Simulation summary

PET-MAD-S 1.6 (machine-learned potential) predicts that tetragonal InAl₂YN₄ (#119) has a volume of 11.2 Å³/atom. DFT-PBEsol gives cubic Pt₇Cu (#225) a volume of 14.6 Å³/atom. In experiments on it, the volume is 14.77 Å³/atom (diffraction). rev-vdW-DF2 gives orthorhombic InBSb₂ (#51) a volume of 26.5 Å³/atom. GFN1-xTB (tight binding) gives TiSi3C4 (P3m1) a volume of 11.3 Å³/atom. MACE-MPA-0 (machine-learned potential) predicts that rhombohedral Zn₃PbS₄ (#160) has a volume of 23.2 Å³/atom. DFT (r2SCAN) predicts that PbGe (F-43m) has a volume of 31.9 Å³/atom. DFT-PBEsol predicts that trigonal Sr₂GeMnO₆ (#164) (external pressure of 3 GPa) (remark: not the ground state) has a volume of 12.0 Å³/atom. vdW-DF2 gives hexagonal AlN (aluminum nitride) (#194) a volume of 16.4 Å³/atom. Experiment gives AlN (P63mc) a volume of 10.43 Å³/atom (diffraction). DFT-PBE gives tetragonal HfZrO₄ (HZO) (#115) a volume of 11.3 Å³/atom. DFT-PBEsol gives cubic SnCd₂SiO₆ (#225) a volume of 10.8 Å³/atom. PET-OMat-S (machine-learned potential) gives rhombohedral ScFeLa₂O₆ (#148) (under uniaxial strain of +3% in the [0001] direction) a volume of 13.0 Å³/atom. DFT (LDA) predicts that trigonal CdSiAs₂ (cadmium silicon arsenide) (#156) has a volume of 23.8 Å³/atom.